{"compound": "VHf4C5", "space_group": "I4/mmm", "method": "PET-MAD-S 1.6 (machine-learned potential)", "heat of formation [eV/atom]": -0.95}
{"compound": "Ti7HfS8", "space_group": "P-6m2", "method": "r2SCAN meta-GGA", "heat of formation [eV/atom]": -1.66}
{"compound": "ZrLaSi", "space_group": "P4/nmm", "method": "TM", "heat of formation [eV/atom]": -0.66}
{"compound": "In4TeSe2S", "system": "sheet", "method": "GAM", "remark": "doubtful: it includes the strain energy of another functional's geometry", "heat of formation [eV/atom]": -0.30}
{"compound": "TaZr2Se6", "space_group": "R-3", "method": "HSE06+D3(BJ)", "remark": "doubtful: it includes the strain energy of another functional's geometry", "heat of formation [eV/atom]": -1.28}
{"compound": "Sn2HfSiO8", "space_group": "Immm", "method": "SevenNet-l3i5 (machine-learned potential)", "heat of formation [eV/atom]": -2.25}
{"compound": "Be2CdSe3", "space_group": "Cc", "method": "SevenNet-l3i5 (machine-learned potential)", "heat of formation [eV/atom]": -0.72}
{"compound": "PtTi2ScN", "space_group": "I4/mcm", "method": "HSE06 hybrid DFT", "remark": "doubtful: it includes the strain energy of another functional's geometry", "heat of formation [eV/atom]": -1.45}
{"compound": "lutetium trihydride", "space_group": "P-3c1", "method": "r²SCAN+SOC", "heat of formation [eV/atom]": -0.69}
{"compound": "CsNa4LiBi2", "space_group": "P3m1", "method": "HSE06 hybrid DFT", "heat of formation [eV/atom]": -0.42}
{"compound": "VF3", "space_group": "Pnma", "method": "GAM", "remark": "doubtful: it includes the strain energy of another functional's geometry", "heat of formation [eV/atom]": -2.87, "measured": "VF3 (R-3c): formation enthalpy -1263 kJ/mol (quoted experimental enthalpy)"}
{"compound": "GaPd2La", "space_group": "P6_3/mmc", "method": "r2SCAN meta-GGA", "heat of formation [eV/atom]": -0.87}